{"formula": "tetragonal SrPbRu2O6", "sg": "P4/mmm", "xc": "DFT (LDA)", "calculated band-gap energy [eV]": 0.00}
{"formula": "hexagonal SnZnS2", "sg": "P-6m2", "xc": "vdW-DF2", "cell volume per atom [Å³/atom]": 31.3}
{"formula": "Cd6S3Se2Te", "sg": "P31m", "case": "+3% uniaxial strain along [1-100]", "xc": "Stillinger-Weber (force field)", "energy difference ΔE with respect to the unstrained lattice [meV/atom]": 6.220, "uniaxial tensile stress (negative in compression) [GPa]": 2.423}
{"formula": "antifluorite Li2S", "sg": "Fm-3m", "xc": "PET-MAD-S 1.6 (machine-learned potential)", "remark": "without LO-TO splitting", "highest Γ-point phonon frequency [cm^-1]": 373, "lab value": "highest zone-centre phonon 373 cm⁻¹ (powder, Raman spectroscopy)"}
{"formula": "tetragonal Co3Ni4Cu", "sg": "P4mm", "xc": "DFT-PBE", "cell volume per atom [Å³/atom]": 11.0}
{"formula": "orthorhombic Nb2V2CN3", "sg": "Imm2", "case": "-1.5% uniaxial strain parallel to [001]", "xc": "DFT-r2SCAN", "density of electronic states g(E) within roughly 0.2 eV on either side of the Fermi level [states/eV per atom]": 0.490, "energy difference ΔE with respect to the unstrained lattice [meV/atom]": 3.239, "uniaxial tensile stress (negative in compression) [GPa]": -6.930}
{"formula": "trigonal ordered MoSe1.5Te0.5", "sg": "P3m1", "case": "biaxially strained by -2% in the (0001) plane", "xc": "PBE0", "calculated minimum direct band gap [eV]": 2.385, "lab value": "MoSe1.5Te0.5 (alloy, P63/mmc): optical gap 1.42 eV (1 layer, photoluminescence peak)"}
{"formula": "tetragonal ordered W0.75Mo0.25O3", "sg": "P4", "xc": "SevenNet-0 (machine-learned potential)", "cell volume per atom [Å³/atom]": 14.4}
{"formula": "rhombohedral LiBiO3", "sg": "R-3", "xc": "DFT-PBEsol", "compression modulus [GPa]": 66}
{"formula": "Bi2Te2Se", "sg": "R-3m", "case": "-3% biaxial strain in the (0001) plane", "xc": "DFT (LDA)", "calculated minimum direct band gap [eV]": 0.264, "lab value": "Bi2Te2Se (R-3m): band gap 0.3 eV (n-type)"}
{"formula": "W2Mo2S3Se5", "sg": "P3m1", "case": "at 4 GPa", "xc": "PBE+D3(BJ)", "static dielectric constant ε0": 14.6}
{"formula": "MnZnAsF", "sg": "P3m1", "case": "at 6 GPa", "xc": "DFT-r2SCAN", "density of electronic states g(E) within roughly 0.2 eV on either side of the Fermi level [states/eV per atom]": 0.113, "spin polarization near the Fermi level [%]": 44.24, "maximum local spin moment [μ_B]": 4.147}
{"formula": "rhombohedral AuVO2", "sg": "R-3m", "case": "[0001] axis strained by +2.25%, remaining dimensions unchanged", "xc": "PBE+D3(BJ)", "magnetic moment [μB per atom]": 0.25}
{"formula": "trigonal In3As2Sb", "sg": "P3m1", "case": "+1.5% uniaxial strain parallel to [11-20]", "xc": "DFT-PBEsol", "cell volume per atom [Å³/atom]": 30.5}
{"formula": "SiSSe", "sg": "P3m1", "case": "on the lattice of GeSSe", "xc": "DFT-HSE06", "calculated band-gap energy [eV]": 1.45}
{"formula": "triclinic TiGeSi2N4O2", "sg": "P1", "case": "-2.4% uniaxial strain parallel to [010]", "xc": "DFT-PBEsol", "d_max from O to its first coordination shell [Å]": 1.791, "strain averaged over the two transverse directions [%]": 0.714}
{"formula": "GePSe3", "sg": "P21/c", "xc": "GLLB-SC", "CBM effective mass [m₀]": 0.79}
{"formula": "ZrWS4", "sg": "P-6m2", "case": "+2% biaxial strain in the (0001) plane, other dimensions held", "xc": "PBE+D3(BJ)", "energy difference ΔE with respect to the unstrained lattice [meV/atom]": 10.18, "average in-plane stress (tensile positive) [GPa]": 4.394}
{"formula": "TaReSi", "sg": "Ima2", "case": "+1.5% biaxial strain in the (100) plane, other dimensions held", "xc": "PET-MAD-S 1.6 (machine-learned potential)", "energy difference ΔE with respect to the unstrained lattice [meV/atom]": 9.734, "average in-plane stress (tensile positive) [GPa]": 6.795}
{"formula": "orthorhombic MnCoPtCu", "sg": "Pmmm", "xc": "DFT (LDA)", "density of electronic states g(E) within roughly 0.2 eV on either side of the Fermi level [states/eV per atom]": 1.082, "spin polarization near the Fermi level [%]": -18.57, "maximum local spin moment [μ_B]": 3.507}
{"formula": "cubic Mg4SnN4", "sg": "P-43m", "xc": "revPBE", "direction-averaged hole mass mh (harmonic mean) [m₀]": 2.411}
{"formula": "Al2Ga2PAs3", "sg": "R3m", "xc": "SevenNet-0 (machine-learned potential)", "cell volume per atom [Å³/atom]": 22.9}
{"formula": "orthorhombic Ti3Al5", "sg": "Pmmm", "xc": "DFT-PBEsol", "cell volume per atom [Å³/atom]": 15.6}
{"formula": "rhombohedral ZnSiTe3", "sg": "R3c", "xc": "WC", "remark": "doubtful", "density of electronic states g(E) within roughly 0.2 eV on either side of the Fermi level [states/eV per atom]": 0.300}
{"formula": "monoclinic ordered AlP0.5As0.5", "sg": "Cm", "case": "biaxially strained by -1.6% in the (001) plane", "xc": "DFT-PBE", "unit-cell edge length a [Å]": 6.773, "unit cell dimension b [Å]": 11.73, "unit-cell edge length c [Å]": 6.921, "theoretical density [g cm⁻³]": 3.062, "avg. NN distance rNN [Å]": 2.389, "shortest P nearest-neighbour distance [Å]": 2.359}
{"formula": "wurtzite AlAs", "sg": "P63mc", "xc": "RPBE", "compression modulus [GPa]": 64, "lab value": "AlAs (zincblende, F-43m): bulk modulus 77 GPa"}
{"formula": "monoclinic ordered Cd0.5Zn0.5ClBr", "sg": "Cm", "case": "biaxially strained by +3% in the (100) plane", "xc": "DFT-r2SCAN", "calculated minimum direct band gap [eV]": 3.499}
{"formula": "orthorhombic ordered GeTe0.5Se0.5", "sg": "Pmc2_1", "case": "biaxially strained by +2.4% in the (001) plane", "xc": "GW (G0W0 from PBE)", "calculated band-gap energy [eV]": 0.93}
{"formula": "rhombohedral Ge2BiSb3S8", "sg": "R3m", "xc": "rev-vdW-DF2", "remark": "doubtful: the gap is so narrow that the bands may be inverted", "direction-averaged hole mass mh (harmonic mean) [m₀]": 0.398}
{"formula": "orthorhombic Be3PBi", "sg": "Pmm2", "xc": "DFT-PBE", "cell volume per atom [Å³/atom]": 16.5}
{"formula": "rhombohedral K4CdP2", "sg": "R-3m", "xc": "DFT-PBEsol", "remark": "doubtful", "mean clamped-ion dielectric constant": 4.976, "directionally averaged long-wavelength refractive index": 2.231}
{"formula": "PbNiCo2O4", "sg": "P2/m", "xc": "DFT-PBEsol", "cell volume per atom [Å³/atom]": 10.8}